DFT results

KNa$_{2}$ScBr$_{6}$ [No. 146], Zr$_\text{Sc}$ center, sublattice concentration 1/4
functional: r2SCAN+D3(BJ)-ATM
net spin magnetization integrated over the cell: 1 μB
maximum local spin moment: 0.705 μB

TiMo$_{3}$S$_{2}$Se$_{6}$ [No. 8], N$_\text{S}$ center (next to 3 Mo), sublattice concentration 1/4
functional: r2SCAN+SOC
electronic DOS in a window of about ±0.4 eV centered on the Fermi energy: 0.328 states/eV per atom

Ga$_{2}$NAs [No. 160], neutral V$_\text{N}$ center, vs. pure elements, 28 atoms/cell
functional: LDA
remark: doubtful: it includes the strain energy of another functional's geometry
energy of formation: 0.67 eV

Mg$_{5}$Al$_{9}$ [No. 166], neutral Mg$_\text{i}$ center, Mg-rich limit, 56-atom supercell
functional: LDA
remark: doubtful: it includes the strain energy of another functional's geometry
energy of formation: 0.55 eV

Ca3YAl8 [P3m1], Si substituting for Al (site 3 of 4), 1 in 24
functional: LDA
remark: doubtful: it includes the strain energy of another functional's geometry
substitution energy: -0.07 eV

BaPbTa$_{2}$O$_{6}$ [No. 65]
functional: r2SCAN
electronic DOS in a window of about ±0.4 eV centered on the Fermi energy: 0.344 states/eV per atom

CrCuAl [No. 129], neutral V$_\text{Cu}$ center, vs. pure elements, 24 atoms/cell
functional: PBEsol
energy of formation: 0.91 eV

CoCu [R-3m], (11-20) surface, 7.4 Å film
functional: PBEsol
magnetization M: 0.83 Bohr magnetons per atom

α-TiPt
functional: r2SCAN
average volume per atom: 15.5 Å^3/atom
observed: TiPt (Pm-3m): volume = 16.26 Å³/atom (diffraction)

HfZr$_{2}$Ru$_{3}$ [No. 123]
functional: r2SCAN
electronic DOS in a window of about ±0.4 eV centered on the Fermi energy: 0.281 states/eV per atom

LaCuGa$_{3}$ [No. 107], (100) slab, 4.2 Å slab
functional: LDA
surface energy per unit area: 1.30 J/m^2

Mg$_{2}$Hf$_{2}$Ti [No. 139], (110) slab, 6.4 Å slab
functional: PBEsol
electronic DOS in a window of about ±0.2 eV centered on the Fermi energy: 1.311 states/eV per atom

Ta$_{4}$NbMoC$_{3}$ [No. 156], neutral V$_\text{Mo}$ center, vs. pure elements, 36 atoms/cell
functional: PET-OMAD-S (machine-learned potential)
energy of formation: 3.61 eV

La$_{2}$Fe$_{2}$Al$_{2}$C [No. 12]
functional: PBEsol
Debye temperature (elastic): 296.1 K

L10 VRh, (101) slab, 4.3 Å slab
functional: r2SCAN+rVV10
remark: doubtful: it includes the strain energy of another functional's geometry
surface energy per unit area: 2.64 J/m^2

Ca$_{2}$Cu$_{4}$Ga$_{3}$Si [No. 115]
functional: HSE06
formation energy from the elements: -0.28 eV/atom